Computed values

1. V2Si2O7 (Fd-3m): optB88-vdW magnetic moment per atom 0.36 μ_B/atom
2. Mn₅Pt₄Au (P4/mmm): DFT (LDA) (remark: not the ground state) magnetic moment per atom 2.13 μ_B/atom
3. MnCo₃Ga₂ (P3̄m1), at 3 GPa: DFT-PBEsol magnetic moment per atom 0.71 μ_B/atom
4. Zr₂TaMn₃ (P4/mmm), on the lattice of Ti2TaMn3: DFT-PBEsol (remark: doubtful) magnetic moment per atom 0.00 μ_B/atom
5. Fe3CoNi2 (C2/m), on the lattice of Fe3CoPd2: rVV10 magnetic moment per atom 1.79 μ_B/atom
6. Ti₃RhCo₄Ir₄ (P2/m): r2SCAN+rVV10 magnetic moment per atom 0.58 μ_B/atom
7. RuIrCo (P3m1): optB88-vdW magnetic moment per atom 0.47 μ_B/atom
8. Co₂InAg₃Ru₄ (Amm2): r2SCAN+rVV10 magnetic moment per atom 1.04 μ_B/atom
9. Ca₃CrN₃ (Cmcm), on the lattice of Ca3TiN3: DFT-PBEsol magnetic moment per atom 0.14 μ_B/atom
10. CrCl₃ (Pm3̄m), on the lattice of MoCl3: LAK magnetic moment per atom 0.75 μ_B/atom; vs measured: unstrained CrCl3 (rhombohedral low-temperature phase, R-3): saturation moment per atom 0.75 μB (in a saturating field, 2 K, magnetization)
11. ScNi₃Si₂ (P6/mmm), on the lattice of YNi3Si2: DFT-PBEsol magnetic moment per atom 0.00 μ_B/atom
12. CsFeI₃ (P6₃/mmc), spins ferromagnetic: DFT-r2SCAN magnetic moment per atom 0.80 μ_B/atom
13. SrCa₂Ni₉ (R3̄m): DFT-r2SCAN magnetic moment per atom 0.23 μ_B/atom
14. Hf2VAl (P4/mmm), on the lattice of Hf2VIn: DFT-PBEsol magnetic moment per atom 0.07 μ_B/atom
15. Hf₃FeIr₂ (P4/mmm): MS0 magnetic moment per atom 0.14 μ_B/atom
16. BaCo6As2 (P4/mmm): MGGAC magnetic moment per atom 1.14 μ_B/atom
17. Eu₂Zn₇Al (P4̄m2), +2% uniaxial strain along [110], other dimensions held: DFT-r2SCAN magnetic moment per atom 1.41 μ_B/atom
18. UNi₂Si₂ (P4/nmm): DFT-r2SCAN (remark: not the ground state) magnetic moment per atom 0.53 μ_B/atom
19. V6PdGa (Pm-3): AM05 magnetic moment per atom 0.00 μ_B/atom
20. GdNbO₄ (C2/c), +2% uniaxial strain along [010]: PBE0 magnetic moment per atom 1.17 μ_B/atom
21. Co₅Al (P6̄2m), -1% biaxial strain in the (0001) plane: DFT (LDA) magnetic moment per atom 1.01 μ_B/atom
22. Fe₁₀Si (C2/m), spins alternating (010) planes: mBEEF magnetic moment per atom 0.00 μ_B/atom
23. Mn₃CoNi₄ (I4/mmm): DFT-r2SCAN magnetic moment per atom 1.80 μ_B/atom
24. TiMnPtIn (F-43m), on the lattice of TiMnPtAl: DFT-HSE06 (remark: doubtful: a missing or small moment may come from starting with too little spin, or none) magnetic moment per atom 0.00 μ_B/atom